Within PBE+D3(BJ), H2CdO2 (space group P-3m1) (-0.8% biaxial strain in the (0001) plane) is found to have a unit-cell edge length a of 3.525 angstrom, a lattice constant c of 4.614 angstrom, a density of 4.898 g cm⁻³, an average nearest-neighbor distance of 1.245 angstrom, a shortest O–X distance (X in the first shell) of 0.975 angstrom and a maximum first-shell O–neighbour separation r_max of 0.975 angstrom. In the lab, unstrained H2CdO2 (hP3, P-3m1) shows a = 3.5 Å. In the lab, unstrained H2CdO2 (hexagonal, P-3m1) shows a density of 4.79 g/cm³. Within PET-MAD-S 1.6 (machine-learned potential), Co₃S₄ (space group Fd3̄m) (+0.75% (110) biaxial strain) is found to have a total energy per atom referenced to zero strain of 1.089 meV/atom and a mean in-plane stress σ∥ (positive = tensile) of 1.532 GPa. Within HSE06@PBE, SnGeSb₄Te₈ (space group P2/m) (ε_[100] = -0.75%, uniaxial) (remark: doubtful: the step to a band edge, which was taken from another method's bands, may not hold here) is found to have a calculated band gap of 0.43 eV. AuIn (space group Cmmm) was studied in PET-OMat-S (machine-learned potential), where its volume per atom equals 21.7 Å3/atom. Within LDA, GeO2 (space group C2/c) is found to have a volume per atom of 14.3 Å3/atom. In experiments on GeO2 (P42/mnm), the volume is 9.23 Å³/atom (diffraction). corundum-type Cr₂O₃ (ε_[0001] = -0.75%, uniaxial) was studied in LDA, where its calculated band gap equals 1.34 eV. Experimentally, unstrained Cr2O3 (R-3c) has a band gap of 3.3 eV (mostly optical). SnGeSe₄ (space group I4̄) (+0.75% (001) biaxial strain) was studied in MS2, where its volume per atom equals 30.5 Å3/atom. A sheet of Mo2Se3Te was studied in HSE06@PBE (remark: doubtful), where its ionisation energy equals 5.04 eV. Cd₂SeTe (space group P3m1) was studied in PBEsol, where its calculated smallest valence-to-conduction band gap at the same k-point equals 0.152 eV. Within PBE, K₃TaNb₂O₉ (space group Cm) (remark: doubtful: it includes the strain energy of another functional's geometry) is found to have an enthalpy of formation of -2.57 eV atom⁻¹. 4H-SiC (initialized in the P63mc phase) was studied in PBEsol, where its volume per atom equals 10.3 Å3/atom. When SiC (R3m) is measured, the volume is 10.33 Å³/atom (diffraction). A 2D form of TiSnS₄ (in-plane εxx = εyy = -2%) was studied in PBE, where its calculated band gap equals 0.00 eV. AgNbS₃ (space group R3̄) (R3 ordering, 38% unlike pairs) was studied in PBE (remark: doubtful: it includes the strain energy of another functional's geometry), where its E − E(R3c ordering) equals -37.08 meV/atom. Within PBE+D3(BJ), CdI₂ (space group R3̄m) is found to have a volume per atom of 35.6 Å3/atom. Experimentally, CdI2 (P3m1) has a volume of 35.47 Å³/atom (diffraction). As₂Te₂S (space group R3m) was studied in PBE+D3(BJ), where its enthalpy of formation equals -0.04 eV atom⁻¹. AlCu (space group P4/mmm) (ε_[110] = -0.75%, uniaxial) was studied in PET-OMat-S (machine-learned potential), where its volume per atom equals 13.3 Å3/atom. Experimentally, unstrained AlCu (C2/m) has a volume of 14.03 Å³/atom (diffraction). Within LDA, KLaZr2O6 (space group Amm2) is found to have a calculated band gap of 3.17 eV. InGaP₂ (space group P3m1) (-0.8% (0001) biaxial strain) was studied in PW91, where its volume per atom equals 23.7 Å3/atom. Within PBE, Pb₂HfZrO₆ (space group P4/mmm) (external pressure of 4 GPa) is found to have a volume per atom of 14.2 Å3/atom. Within PBEsol, delta-WN (space group P-6m2) is found to have an average Fermi velocity of 7.239 10⁵ m/s. BN (space group Fmm2) was studied in LDA, where its volume per atom equals 8.7 Å3/atom. Measurements on BN (F-43m) find a volume of 5.91 Å³/atom (diffraction). Within PBE+D3(BJ), WMoS₂Te₂ (space group P6̄m2) (remark: doubtful) is found to have a C44 of 28.24 GPa and a Poisson's ratio (Hill) of 0.229. HfZrO₄ (space group Pc) (biaxially strained by -2.4% in the (001) plane, cell otherwise fixed) was studied in PBEsol (remark: doubtful), where its hole conductivity effective mass (directional harmonic mean) equals 1.509 m_0. Within HSEsol, HfWO₅ (space group Cc) (at the lattice parameters of TiWO₅) is found to have a calculated band gap of 3.21 eV. Within PBEsol, PdFe₃ (space group Fm3̄m) is found to have a bulk modulus B0 of 196 GPa. CaBaZr₂O₆ (space group Amm2) was studied in PBE, where its me* equals 0.70 m_0. CaSrSn2O6 (space group P4/mmm) was studied in MS2, where its volume per atom equals 13.2 Å3/atom. La₄TiCAs₄ (space group P6̄m2) (external pressure of 2 GPa) was studied in PET-OMat-S (machine-learned potential), where its volume per atom equals 31.2 Å3/atom. Within PBEsol, BaPbHf₂O₆ (space group Pmm2) is found to have a lowest zone-center optical phonon frequency (negative if imaginary) of 34.65 1/cm, a one-third of the trace of the high-frequency dielectric tensor of 5.330 and a static refractive index n(0) averaged over directions of 2.309. BaSrNb2O6 (space group Fm-3m) was studied in MACE-MPA-0 (machine-learned potential), where its lowest zone-center optical phonon frequency (negative if imaginary) equals -51.09 1/cm. Within PBEsol, Al₂SiO₅ (space group Pnnm) (ε_[001] = +1.5%, uniaxial) is found to have a hole conductivity effective mass (directional harmonic mean) of 3.106 m_0, a total energy per atom referenced to zero strain of 1.943 meV/atom and an axial stress under uniaxial loading (tensile positive) of 4.006 GPa. Within PBEsol, AlB2N3 (space group P3m1) is found to have a volume per atom of 7.4 Å3/atom.